Calculated properties

Crystal, Space group, Method, Result, experiment
Na2Mg(CO3)2, "R-3, #148", HSE06+D3, isotropic modulus of rigidity 42.9 GPa; E_iso 109 GPa; Poisson coefficient ν in the isotropic approximation 0.271; elastic modulus C11 194 GPa; elastic modulus C12 51.3 GPa; elastic modulus C13 35.5 GPa, -
inverse spinel MgIn2S4, "Imma, #74", rev-vdW-DF2, isotropic modulus of rigidity 25.6 GPa; E_iso 68.2 GPa; Poisson coefficient ν in the isotropic approximation 0.334, -
CeVO4, "I4_1/amd, #141", optB86b-vdW, isotropic modulus of rigidity 40.9 GPa; E_iso 110 GPa; Poisson coefficient ν in the isotropic approximation 0.342; elastic modulus C11 210 GPa; elastic modulus C12 33.6 GPa; elastic modulus C13 74.7 GPa, -
thenardite-type Cd2SiO4, -, revPBE+D3, isotropic modulus of rigidity 40.6 GPa; E_iso 109 GPa; Poisson coefficient ν in the isotropic approximation 0.343; elastic modulus C11 176 GPa; elastic modulus C12 61.0 GPa; elastic modulus C13 124 GPa, -
cubic FeV2O4, -, vdW-DF2, isotropic modulus of rigidity 38.3 GPa; E_iso 107 GPa; Poisson coefficient ν in the isotropic approximation 0.393; elastic modulus C11 198 GPa; elastic modulus C12 150 GPa; elastic modulus C13 150 GPa, -
NaCrSi2O6, "C2/c, #15", vdW-DF3-opt2, isotropic modulus of rigidity 72.5 GPa; E_iso 182 GPa; Poisson coefficient ν in the isotropic approximation 0.253; elastic modulus C11 224 GPa; elastic modulus C12 89.7 GPa; elastic modulus C13 58.5 GPa, -
alpha-NbO2, "I4_1/a, #88", r²SCAN+D3, isotropic modulus of rigidity 91.4 GPa; E_iso 243 GPa; Poisson coefficient ν in the isotropic approximation 0.332; elastic modulus C11 407 GPa; elastic modulus C12 122 GPa; elastic modulus C13 180 GPa, "shear modulus 97.19 GPa (tetragonal, 296 K, Hill average from single-crystal constants, ultrasonic pulse), Poisson's ratio 0.319 (tetragonal, 296 K, Hill average from single-crystal constants, ultrasonic pulse), C11 433 GPa (single crystal, 293 K), C12 93 GPa (single crystal, 293 K), C13 171 GPa (low-temperature phase (distorted rutile), single crystal, low temperature)"
B1 RbCl, -, revPBE, isotropic modulus of rigidity 6.52 GPa; E_iso 16.3 GPa; Poisson coefficient ν in the isotropic approximation 0.253; elastic modulus C11 22.9 GPa; elastic modulus C12 5.1 GPa; elastic modulus C13 5.1 GPa, "shear modulus 7.8 GPa, Young's modulus 21 GPa (cubic, polycrystal, 293 K), Poisson's ratio 0.268 (298.15 K), C11 36.1 GPa (single crystal, 300 K), C12 6.2 GPa (single crystal, 300 K)"
garnet-type Co3Al2Si3O12, -, revTPSS, isotropic modulus of rigidity 90.5 GPa; E_iso 233 GPa; Poisson coefficient ν in the isotropic approximation 0.285; elastic modulus C11 304 GPa; elastic modulus C12 119 GPa; elastic modulus C13 119 GPa, -
B1 RbF, -, revPBE, isotropic modulus of rigidity 11.2 GPa; E_iso 28.1 GPa; Poisson coefficient ν in the isotropic approximation 0.257; elastic modulus C11 35.6 GPa; elastic modulus C12 11.1 GPa; elastic modulus C13 11.1 GPa, "shear modulus 12.7 GPa (single crystal, Voigt-Reuss-Hill average of single-crystal constants), Young's modulus 33.35 GPa (NaCl structure, polycrystal, 298 K, Voigt-Reuss-Hill average of single-crystal constants, from single-crystal elastic constants), Poisson's ratio 0.299 (NaCl structure, polycrystal, 298 K, Voigt-Reuss-Hill average of single-crystal constants, from single-crystal elastic constants), C11 55.09 GPa (NaCl type, single crystal, 300 K, adiabatic), C12 14 GPa (295 K)"
tetragonal zircon BiVO4, I41/amd, optB88-vdW, isotropic modulus of rigidity 35.3 GPa; E_iso 96.2 GPa; Poisson coefficient ν in the isotropic approximation 0.365; elastic modulus C11 200 GPa; elastic modulus C12 43.0 GPa; elastic modulus C13 85.6 GPa, -
Rb2CuCl4, Cmce, r2SCAN meta-GGA, isotropic modulus of rigidity 8.67 GPa; E_iso 22.4 GPa; Poisson coefficient ν in the isotropic approximation 0.292; elastic modulus C11 43.1 GPa; elastic modulus C12 11.5 GPa; elastic modulus C13 11.5 GPa, -